Simulation summary

When tetragonal FeCoGa (I4mm, tetragonal) is calculated with SevenNet-0 (machine-learned potential) (remark: doubtful: it relaxed to a cell whose proportions differ from the given one's by over 8%), the bulk modulus B is 144 GPa.
When Gd2Ni8SiGe (Immm) is calculated with PET-OMat-S (machine-learned potential), the formation energy is -0.52 eV/atom.
When SnGe4SiN8 (Pm) (+1.8% shear strain between [100] and [010]) is calculated with r²SCAN, the electron band mass is 0.27 m0.
We ran r²SCAN on rhombohedral Zr4NbC3N2 (R-3m, rhombohedral) and found that its density of electronic states g(E) within roughly 0.2 eV on either side of the Fermi level is 0.224 states/eV per atom.
When monoclinic Ca5MgTe5S (Cm, monoclinic) ((100) plane strained biaxially by +0.75%) is calculated with PET-MAD-S 1.6+D3(BJ) (machine-learned potential), the ΔE vs. the undeformed cell is 0.806 meV per atom and the ⟨σ∥⟩ (tension positive) is 0.592 GPa.
We ran HISS on triclinic C18H4F4N4S4 (P-1, triclinic) (under 1.5 GPa pressure) and found that its calculated E_gap is 2.00 eV.
When tetragonal Fe5Co4Ni (P4/m, tetragonal) is calculated with MACE-MPA-0 (machine-learned potential), the formation energy is -0.03 eV/atom.
We ran GW (G0W0 from HSE06) on MgGaF5 (C2/c) (-3.6% biaxial strain in the (100) plane, other dimensions held) and found that its calculated minimum direct band gap is 10.95 eV.
We ran r²SCAN on rhombohedral Mg3CdHfO6 (R3m, rhombohedral) and found that its V/N is 13.1 Å³/atom.
When tetragonal Ba3GeSe4 (P4/mmm, tetragonal) is calculated with PBEsol, the threshold energy for strong absorption (10 per micrometer) is 1.445 eV, the R at 589 nm is 36.61 %, the index of refraction at 589 nm is 2.890, the k (589 nm) is 1.762, the index of refraction at 193 nm is 1.786 and the k (193 nm) is 1.719.
We ran EAM (force field) on cubic PtCu (P213, cubic) and found that its C11 is 154.4 GPa, its C12 is 230.2 GPa and its C44 is 12.56 GPa.
We ran HSE06+D3 on monoclinic ordered In0.5Al0.5Cl3 (C2, monoclinic) and found that its minimum distance from Al to its nearest neighbors is 2.326 Å and its maximum distance from Al to its first-shell neighbors is 2.333 Å.
In experiments on C14H10 (P21) at ambient pressure, the highest zone-centre phonon is 3088 cm⁻¹ (295 K, Raman scattering). When C14H10 (P21) (at 1.5 GPa) is calculated with rVV10 (remark: without LO-TO splitting), the highest phonon wavenumber at q = 0 (without LO–TO splitting) is 3149 cm^-1.
We ran HSE06 on trigonal niobium subcarbide (P-3m1, trigonal) ((10-10) plane strained biaxially by +0.75%) and found that its V/N is 14.0 Å³/atom.
We ran PET-OMAD-S (machine-learned potential) on tetragonal In4SbSe3 (I4/mmm, tetragonal) (remark: without LO-TO splitting) and found that its highest phonon wavenumber at q = 0 (without LO–TO splitting) is 159 cm^-1.
In the lab, PbV2O6 (Pnma) shows a band gap of 2.6 eV. When trigonal lead metavanadate (P-31m, trigonal) is calculated with HSE06, the calculated minimum direct band gap is 1.581 eV.